Computed values

At the RPBE level, Cs (Fm-3m) shows a lattice parameter along the a axis of 8.086 Å.
According to MS2, alpha-Dy2S3 has a lattice parameter along the a axis of 7.251 Å, a b-axis length of 3.853 Å and a cell parameter along the c axis of 15.117 Å. Experiment gives it a = 7.282, b = 3.878, c = 15.14 Å (295 K, powder X-ray diffraction, on the paper's own axes).
According to r2SCAN, Be4Si2O7(OH)2 (Cmc21) has a compression modulus of 75 GPa. In experiments on Be4Si2O7(OH)2 (Cmc21), the bulk modulus is 70 GPa (bertrandite, single crystal, isothermal, static compression).
According to rVV10, A-type Pr2O3 has a mean atomic volume of 16.4 Å³/atom. Measurements on Pr2O3 (P321) find a volume of 15.40 Å³/atom (diffraction).
According to AM05, Cs2AgBiCl6 double perovskite (Fm-3m) has a lattice parameter along the a axis of 10.799 Å. In the lab, Cs2AgBiCl6 (Fm-3m) shows a = 10.751 Å (single crystal, 293 K, single-crystal X-ray diffraction).
According to r2SCAN+D4, NbInO4 (#13) has a c33 of 297 GPa, a c44 of 70.1 GPa and a c66 of 62.4 GPa.
At the PBEsol level, orthorhombic FeYbO3 shows an E_f of -2.25 eV/atom.
At the r2SCAN+D3 level, calciotantite (Ta4CaO11) shows a mean atomic volume of 12.8 Å³/atom. When it is measured, the volume is 12.81 Å³/atom (diffraction).
At the HSEsol level, VCu2RbS4 (#40) shows a lattice parameter along the a axis of 7.361 Å, a b-axis length of 18.174 Å and a cell parameter along the c axis of 5.364 Å. When it is measured, a = 7.382, b = 18.187, c = 5.413 Å (293 K, diffraction, on the paper's own axes).
According to LDA, Pb2KCl5 (#14) (remark: without LO-TO splitting) has a highest optical phonon frequency at Γ of 223 cm^-1.
According to AM05, zinc-blende GaP (remark: without LO-TO splitting) has a highest optical phonon frequency at Γ of 355 cm^-1. As measured, it has a highest zone-centre phonon of 367 cm⁻¹ (zinc blende, Raman spectroscopy).
According to revPBE, Ga5Ba4LiSe12 (#114) has a mean atomic volume of 29.8 Å³/atom. In the lab, it shows a volume of 27.35 Å³/atom (93 K, diffraction).
At the optB86b-vdW level, C14 ScMn2 (P63/mmc) shows a mean atomic volume of 13.6 Å³/atom.
According to revTPSS, VHoO4 (#141) has an E_f of -3.02 eV/atom.
At the HISS level, CdNa2Ge2Se6 (#9) (on the r2SCAN+rVV10 structure) shows a theoretical VBM–CBM gap of 2.83 eV.
According to HSE06, Cr2CdS4 thiospinel has an E_f of -1.01 eV/atom.
At the LDA level, calcite (CaCO3) shows an electronic dielectric constant of 2.86. Experimentally, it has an electronic permittivity of 2.683 (calcite, in the basal plane, extrapolated from visible refractive index, refractive index dispersion).
According to PBEsol, B2 CoZr (#221) has a net spin moment of 0.00 μ_B/atom.
At the HSEsol level, CeB4 (#127) shows a Ce spin magnetic moment ms of 0.87 μB.
At the PBE level, magnetite (Fe3O4) (#227) shows a longitudinal sound speed cl of 6.82 km s⁻¹, a transverse speed of sound of 3.23 km s⁻¹ and a ΘD of 494 K. Experiment gives it a longitudinal speed of sound of 7400 m/s, or 7.4 km/s (magnetite, average over directions), a transverse speed of sound of 3407 m/s (magnetite, inverse spinel, single crystal, isotropic aggregate average from single-crystal constants, GHz ultrasonic interferometry) and a Debye temperature of 548 K (298 K, IR absorption).
According to revPBE+D3, marcasite-type OsP2 (#58) has a mean atomic volume of 14.3 Å³/atom. As measured, OsP2 (Pnnm) has a volume of 14.45 Å³/atom (120 K, diffraction).
According to G0W0@PBE, CdSmCsSe3 (#63) (on the r2SCAN+rVV10 structure) (remark: 4f levels left out) has a theoretical VBM–CBM gap of 3.34 eV. In experiments on it, the band gap is 2.45 eV (single crystal, (001) face).
According to rev-vdW-DF2, K2O2 (Cmce) has a lattice parameter along the a axis of 6.732 Å, a b-axis length of 6.963 Å and a cell parameter along the c axis of 6.436 Å. When K2O2 (Cmce) is measured, a = 6.736, b = 7.001, c = 6.479 Å (diffraction, on the paper's own axes).
At the LDA level, orthorhombic BaI2 (#62) shows an E_f of -1.85 eV/atom. As measured, it has a formation enthalpy of -602.9 kJ/mol (298 K).